compound, space group, case, theory, remark, result, experiment
Sc2Se, C2/m, -, r2SCAN meta-GGA, -, plasma frequency 2.38 eV; rms Fermi velocity 2.66 ×10⁵ m/s; resistivity times mean free path 24.7 ×10⁻¹⁶ Ω m²; lowest plasma frequency 1.83 eV; highest plasma frequency 2.78 eV; resistivity times mean free path along best axis 16.1 ×10⁻¹⁶ Ω m², -
Ba2 Sb1 Se6 U1, "P21/c, no. 14", -, r²SCAN+rVV10, -, nearest neighbours (U–Se) 2.72 Å; nearest neighbours (Sb–Se) 2.80 Å; nearest neighbours (Ba–Se) 3.25 Å, -
Hf1 Ni1 Sc2, "Cmcm, no. 63", -, r2SCAN meta-GGA, -, plasma frequency 2.52 eV; rms Fermi velocity 2.15 ×10⁵ m/s; resistivity times mean free path 17.8 ×10⁻¹⁶ Ω m²; lowest plasma frequency 1.94 eV; highest plasma frequency 3.29 eV; resistivity times mean free path along best axis 11.9 ×10⁻¹⁶ Ω m², -
Fe1 O6 Sr2 Te1, "P-1, no. 2", -, r²SCAN+U, -, mean Bader charge (Sr) 1.64 e; mean Bader charge (Fe) 1.52 e; mean Bader charge (Te) 3.40 e; mean Bader charge (O) -1.37 e, -
Li5Mn3O8, P1, -, r²SCAN+U, -, volume 8.5 Å³ per atom, -
Ge1 Hf3 Ru3 Si2, "P-62m, no. 189", -, r2SCAN meta-GGA, -, resistivity times mean free path along worst axis 43.9 ×10⁻¹⁶ Ω m², -
Nb2GaC MAX phase, P63/mmc, -, r2SCAN meta-GGA, -, elastic constant (C11) 322 GPa; elastic constant (C12) 90.8 GPa; elastic constant (C13) 145 GPa; elastic constant (C33) 290 GPa; elastic constant (C44) 140 GPa, -
Ga2 Rb2 Se3, "C2/m, no. 12", -, r²SCAN+rVV10 shifted to the HSE06 gap, -, computed onset above band gap 0.08 eV; onset of direct absorption at 10 per μm 3.11 eV; direct absorption at 589 nm 1.1 per μm; efficiency of an ideal solar cell 0.5 μm thick by direct absorption 19.2 %, -
Pd4 Sc1 Y3, "Pmmm, no. 47", -, r2SCAN meta-GGA, -, elastic constant (C11) 152 GPa; elastic constant (C12) 74.6 GPa; elastic constant (C13) 72.5 GPa; elastic constant (C22) 149 GPa; elastic constant (C23) 83.4 GPa; elastic constant (C33) 145 GPa, -
Ba3 Pt4 Sb4, "Immm, no. 71", -, r²SCAN+rVV10, -, absorption of a small sphere in water (400 to 700 nm) 23 μm²/μm³; absorption of a small sphere in water (700 to 1350 nm) 7.1 μm²/μm³, -
Ca(VO)2(PO4)2, Fdd2, -, r²SCAN+U, -, electron mass (along a) 1.3 m_e; electron mass (along c) 3.4 m_e, -
Bi1 K2 Se4 Sm1, "P2/m, no. 10", -, r²SCAN+rVV10, -, energy of formation -1.49 eV per atom, -
FeCr2V3(PO4)6, P1, -, r²SCAN+U, -, mean electron mass 13.00 electron masses, -
K3EuP2S8, P21, -, r²SCAN+rVV10, -, volume 25.2 Å³ per atom, -
Mg1 P2 Rh5 Sc1, "P4/mmm, no. 123", -, r2SCAN meta-GGA, "metallic, and in good metals electrons carry most of the heat", bulk over shear modulus 2.15; longitudinal sound speed 6.00 km/s; transverse sound speed 3.22 km/s; mean sound speed 3.59 km/s; Debye temperature 437 K; minimum lattice thermal conductivity 1.2 W/(m K), -
Cs4Au7Sn2, R-3m, -, r2SCAN meta-GGA, -, field gradient Vzz (Sn) 7.71 ×10²¹ V/m²; field gradient's asymmetry (Sn) 0.00, -
GdTaO4, I41/a, -, r2SCAN meta-GGA, -, net moment 0.00 μB per atom, "GdTaO4 (C2/c): saturation moment per atom = 1.147 μB (powder, saturating magnetisation at 2 K and 9 T)"
antiperovskite Co3SnC, -, 119Sn Mössbauer parameters, r2SCAN meta-GGA, -, isomer shift against CaSnO3 or SnO2 (Sn) 1.31 mm/s; quadrupole splitting (Sn) 0.00 mm/s, -
B1 Nd1 Pt3, "P4mm, no. 99", -, r2SCAN meta-GGA, -, shear modulus 66.1 GPa; Young's modulus 177 GPa; Poisson ratio 0.34; density 15 g/cm³; hydrostatic bulk modulus 186 GPa; universal anisotropy index 0.44, -
Cl1 Gd1 O3 Ti1, "C2/m, no. 12", -, r2SCAN meta-GGA, -, nearest neighbours (Ti–O) 1.84 Å; nearest neighbours (Gd–O) 2.19 Å; nearest neighbours (Gd–Cl) 2.90 Å, -
La2MnPt4Ga3, P-4m2, -, r2SCAN meta-GGA, -, mean Bader basin volume (La) 21.1 Å³; mean Bader basin volume (Mn) 13.0 Å³; mean Bader basin volume (Pt) 24.2 Å³; mean Bader basin volume (Ga) 14.3 Å³, -
Mg2 Zn6 Zr1, "P6/mmm, no. 191", -, r2SCAN meta-GGA, -, plasma frequency 5.74 eV; rms Fermi velocity 6.42 ×10⁵ m/s; resistivity times mean free path 10.4 ×10⁻¹⁶ Ω m²; lowest plasma frequency 5.06 eV; highest plasma frequency 6.90 eV; resistivity times mean free path along best axis 6.91 ×10⁻¹⁶ Ω m², -
Al4 Ir1 Y1, "Pmma, no. 51", -, r2SCAN meta-GGA, -, mean Bader charge (Y) 1.56 e; mean Bader charge (Ir) -5.31 e; mean Bader charge (Al) 0.94 e, -
C2 Hf1 Ti3, "P-3m1, no. 164", -, r2SCAN meta-GGA, -, states at Fermi level with spin-orbit coupling 0.66 per eV per atom; cohesive energy with spin-orbit coupling 6.56 eV/atom, -